First-principles data

1. CoGeH₂Y in No. 187: r²SCAN+rVV10 V/N 11.6 Å3/atom
2. Ag₂Au₂Mn in No. 12: PBE V/N 17.2 Å3/atom
3. LaPdPb in P-62m: r2SCAN V/N 25.0 Å3/atom
4. ScHfRh2 in Fm-3m: r2SCAN V/N 16.9 Å3/atom
5. CeInRh₂ in No. 225: PBE V/N 19.2 Å3/atom
6. Na3Hg2 in P42/mnm: PBE V/N 28.5 Å3/atom; vs observed: volume 28.31 Å³/atom (diffraction)
7. Ag₃Li₂Ti in No. 129: r2SCAN V/N 17.3 Å3/atom
8. ferrosoferric oxide (Fe₃O₄) in No. 74: r²SCAN+U V/N 10.9 Å3/atom; vs observed: Fe3O4 (Fd-3m): volume 10.54 Å³/atom (12 K, diffraction)